DFT results

* KTcSe4 [I41/a]: r2SCAN calculated electronic band gap 0.17 eV
* Mg2Si [Fm-3m]: PBE calculated electronic band gap 0.22 eV; vs experiment: band gap 0.77 eV (extrapolated to 0 K)
* CdZn2S3 [I-4m2]: PBE0@PBE calculated electronic band gap 3.48 eV
* NaYSe2 [R-3m], (0001)-plane biaxial strain: -1.6%: r2SCAN calculated electronic band gap 2.08 eV
* rutile SnO2 [P42/mnm], +1.5% biaxial strain in the (001) plane: TPSS calculated electronic band gap 0.85 eV; vs experiment: unstrained SnO2 (P42/mnm): band gap 3.6 eV (bulk)
* Ti2RuCu [P4/mmm]: PBE calculated electronic band gap 0.00 eV
* Ca2ZnAs2 [I4/mmm]: HSE06@PBE calculated electronic band gap 0.94 eV
* Hf3ZrN4 [Pm-3m]: WC calculated electronic band gap 0.00 eV
* InAl2PAs2 [P3m1], uniaxially strained by -1.5% along [1-100]: HSE06@PBE calculated electronic band gap 1.40 eV
* InAlO3 [R3m]: GW (G0W0@PBEsol) calculated electronic band gap 4.04 eV
* wurtzite GaN [P63mc], -3% [0001] uniaxial strain, lateral dimensions fixed: AM05 calculated electronic band gap 2.09 eV; vs experiment: unstrained GaN (wurtzite, P63mc): band gap 3.39 eV (298 K)
* B2AsSb [R3m], +0.75% uniaxial strain along [0001]: HSE06@PBE calculated electronic band gap 1.23 eV
* InAlN2 [R3m], (0001)-plane biaxial strain: -0.5%: r²SCAN+rVV10 calculated electronic band gap 1.22 eV; vs experiment: Al0.5In0.5N (alloy, wurtzite, P63mc): optical gap 2.56 eV (film, sputtered on sapphire, degenerate n-type 10^20-10^21 cm-3, Burstein-Moss shifted)
* NiIn2 [I4/mcm]: PBEsol calculated electronic band gap 0.00 eV
* 1T-SnS2, (0001)-plane biaxial strain: +0.75%: LDA calculated electronic band gap 0.98 eV; vs experiment: unstrained SnS2 (hexagonal, P-3m1): band gap 2.3 eV
* cubic perovskite BaSnO3, at 5 gigapascals: HSE06@PBE calculated electronic band gap 3.00 eV; vs experiment: BaSnO3 (perovskite, Pm-3m) at ambient pressure: band gap 3.1 eV
* wurtzite InSb, initialized in the wurtzite phase: r²SCAN+rVV10 (remark: doubtful: the gap is so narrow that the bands may be crossed or inverted) calculated electronic band gap 0.11 eV; vs experiment: InSb (sphalerite, F-43m): band gap 0.17 eV (300 K, direct)
* BeZnSeTe [P3m1], (0001)-plane biaxial strain: -1%: mBJ calculated electronic band gap 2.59 eV
* KNbS2 [P63/mmc]: PBEsol calculated electronic band gap 0.82 eV
* wurtzite ZnSe: PBE calculated electronic band gap 1.18 eV; vs experiment: band gap 2.8 eV (wurtzite, 0 K, direct)
* MnP-type NiSi [Pnma]: optB86b-vdW calculated electronic band gap 0.00 eV; vs experiment: band gap 0 eV (a metal, no gap)
* cubic BAs [F-43m]: PBE0@PBE calculated electronic band gap 2.47 eV; vs experiment: band gap 1.82 eV (cubic (zinc blende), single crystal, 300 K, UV-visible absorption)
* In2Al2P3As [P3m1]: LDA+SOC calculated electronic band gap 1.14 eV
* L12 AuAg3 [Pm-3m]: r2SCAN calculated electronic band gap 0.00 eV
* β-SiC, uniaxially strained by -3% along [001]: HSE06 calculated electronic band gap 1.90 eV; vs experiment: unstrained SiC (3C, F-43m): band gap 2.4 eV (300 K)
* half-Heusler YNiSb: B3LYP calculated electronic band gap 0.95 eV
* zincblende ZnTe: PBE calculated electronic band gap 1.07 eV; vs experiment: band gap 2.26 eV (bulk)
* zincblende InP: LDA calculated electronic band gap 0.47 eV; vs experiment: band gap 1.42 eV (zincblende, 0 K)
* zincblende SnGe, (001)-plane biaxial strain: -1.6%: r2SCAN calculated electronic band gap 0.00 eV
* CdHgS2 [P3m1]: PBEsol calculated electronic band gap 0.16 eV
* delafossite CuGaO2: LDA calculated electronic band gap 1.16 eV; vs experiment: band gap 2.55 eV (powder, optical absorption)
* AlB2-type YB2 [P6/mmm], +1.5% biaxial strain in the (10-10) plane, other dimensions held: PBE calculated electronic band gap 0.00 eV; vs experiment: unstrained YB2 (P6/mmm): band gap 0 eV (metallic, no gap)